Formula & Space group & Case & Functional & Remark & Result & experimental value \\
\hline
holmium beryllium sulfide Ho$_{5}$BeS$_{4}$ & I4/m & (310)-oriented surface & r²SCAN & - & specific surface energy 0.8 J/m² & - \\
scandium indium oxide Sc$_{3}$InO$_{2}$ & Pmmn & (012)-oriented surface & r²SCAN & - & electron work function 3.7 eV & - \\
calcium silver gallium telluride Ca$_{2}$AgGaTe$_{4}$ & I$\bar{4}$2m & - & HSE06 with spin-orbit coupling & - & computed VBM–CBM gap 1.9 eV & - \\
melilite-type CoK$_{2}$O$_{7}$V$_{2}$ & - & - & r2SCAN+U & the magnetic order is undecided & site magnetic moment (max.) 2.50 μ_B; saturation magnetisation μ_0M_s 0.18 T; energy change from FM to the most stable non-FM ordering 0.0 meV per magnetic atom & - \\
(110)-oriented CuInSTe surface & I2$_{1}$2$_{1}$2$_{1}$ & - & r²SCAN & - & specific surface energy 0.4 J/m² & - \\
(211)-oriented intermetallic Lu$_{3}$Au$_{3}$Bi$_{4}$ surface & I$\bar{4}$3d & - & r²SCAN & may be polar & specific surface energy 0.8 J/m² & - \\
Hf4ZrN5 & I4/m & - & r2SCAN, from the optical spectrum & - & plasma frequency of the Drude term 8.04 eV & - \\
cadmium tin antimonide CdSn$_{2}$Sb$_{2}$ & R$\bar{3}$m & - & r2SCAN+rVV10 & - & bandwidth of hyperbolic dispersion 0.00 eV; C* (CIE L*C*h) 1; CIE 1976 lightness (L*) 90; a* (redness/greenness) 0.00; CIELAB b* -1; minimum plasma frequency over polarization directions 5.50 eV & - \\
paraelectric ISSb & Pnma & - & r2SCAN+D4 & - & heat of formation -0.4 eV atom⁻¹ & ISSb (phase not stated): formation enthalpy = -0.367 eV/atom (vapour pressure measurement) \\
lutetium indium oxide LuInO$_{3}$ & P6$_{3}$cm & - & G0W0 with spin-orbit coupling & - & computed VBM–CBM gap 3.7 eV & - \\
Pa3Au4Zn2 & C2/m & (112) surface & r2SCAN+rVV10 & - & specific surface energy 1.7 J/m² & - \\
calcium tin oxide Ca$_{6}$SnO$_{8}$ & Fm$\bar{3}$m & - & r²SCAN & - & lattice thermal conductivity along the most conductive direction at 300 K (r2SCAN) 8.66 W m⁻¹ K⁻¹ & - \\
Ti3AuN & Cmcm & - & r²SCAN & - & heat of formation -1.1 eV atom⁻¹ & - \\
titanium zinc oxide Ti$_{3}$ZnO & P4/mbm & - & r²SCAN & - & heat of formation -1.3 eV atom⁻¹ & - \\
strontium palladium oxide SrPd$_{3}$O$_{6}$ & Cmmm & - & r2SCANh & - & V/N 12 Å3/atom & - \\
Y2Ni2Ga & Immm & - & r²SCAN & - & computed VBM–CBM gap 0.0 eV & - \\
LaMnSi & P4/nmm & - & r²SCAN & - & site magnetic moment (max.) 3.65 μ_B; energy change from FM to the most stable non-FM ordering -146 meV per magnetic atom & ordered moment = 3.27 μB (powder, for Mn, 1.4 K, neutron diffraction) \\
scandium sulfide Sc$_{5}$S$_{7}$ & C2/m & - & r2SCAN+rVV10 & - & V/N 19 Å3/atom & - \\
magnesium platinum silicide Mg$_{2}$PtSi & P6$_{3}$/mmc & - & r²SCAN & - & elastic shear modulus 69 GPa; modulus of elasticity in tension 170 GPa & - \\
intermetallic La$_{4}$Zn$_{3}$Bi$_{8}$ & I$\bar{4}$2m & - & r²SCAN & - & heat of formation -0.7 eV atom⁻¹ & - \\
AgCd2AlS4 & Pmn21 & (230) surface & r²SCAN & perhaps lowered by a distortion & specific surface energy 0.4 J/m² & - \\
intermetallic HfFe$_{6}$Al$_{6}$ & Immm & - & r²SCAN & - & bulk modulus B 133 GPa & - \\
intermetallic Sc$_{3}$Zn$_{2}$Al & Cmmm & - & GGA-PBEsol & - & heat of formation -0.4 eV atom⁻¹ & - \\
intermetallic MgNbPd$_{6}$ & P4/mmm & - & r²SCAN & - & mean interband contribution to Im ε between 800 and 2500 nm 29.9; mean absorption cross section per unit volume of a small sphere in water at wavelengths from 700 to 1350 nm 2.6 μm² per μm³; mean absorption cross section per unit volume of a small sphere in water at wavelengths from 400 to 700 nm 9.4 μm² per μm³ & - \\
yttrium palladium germanide YPd$_{2}$Ge & Pnma & (100)-oriented surface & r²SCAN & - & electron work function 2.9 eV & - \\
mercury cadmium sulfide HgCdS$_{2}$ & P3m1 & - & HSE06 with spin-orbit coupling & - & E$_{g}$,dir − E$_{g}$ (HSE06+SOC) 0.00 eV; HSE06 band gap reduction due to spin-orbit coupling 0.01 eV & - \\
Cu$_{2}$GeSe$_{2}$Te$_{2}$Zn & C2 & temperature: 300, mass of: Zn, mass: 112.4 & Boltzmann equation in r2SCAN+rVV10, with Zn's mass set to 112.4 & - & κ$_{l}$,avg (300 K, BTE, r2SCAN, mass of one element modified) 6.38 W m⁻¹ K⁻¹; maximum directional κ$_{L}$ at 300 K from the r2SCAN phonon Boltzmann transport equation with one element's mass modified 6.59 W m⁻¹ K⁻¹; lattice thermal conductivity along the least conductive direction at 300 K (BTE, r2SCAN, one element's atomic mass modified) 6.23 W m⁻¹ K⁻¹; lattice thermal conductivity anisotropy κ$_{max}$/κ$_{min}$ at 300 K with one element's mass changed (BTE, r2SCAN) 1.06; r2SCAN BTE isotope-pure κ$_{ph}$ at T = 300 K, averaged over directions, with one element assigned a different mass 6.49 W m⁻¹ K⁻¹; average frequency-normalised phonon broadening at 300 K from Boltzmann transport in r2SCAN with a modified mass for one element 1.92 % & - \\
Fe3Ir & P4/mmm & (311) surface & r²SCAN & - & electron work function 4.3 eV & - \\
samarium manganese aluminum oxide SmMnAlO$_{5}$ & Pbam & - & r2SCAN+U & - & heat of formation -3.1 eV atom⁻¹ & - \\
yttrium niobium carbide Y$_{2}$Nb$_{2}$C$_{3}$ & C2/m & - & anisotropic Eliashberg theory in r2SCAN & - & superconducting transition temperature from anisotropic Eliashberg theory in r2SCAN, including any correction for spin-orbit coupling 0.7 K & - \\
Mo₃RbCl₇ & C2/c & - & r2SCAN+U+rVV10 & - & V/N 27 Å3/atom & - \\
(110)-oriented Ba$_{2}$CaGe$_{2}$N$_{2}$ surface & P2$_{1}$/m & - & r²SCAN & - & specific surface energy 0.7 J/m² & - \\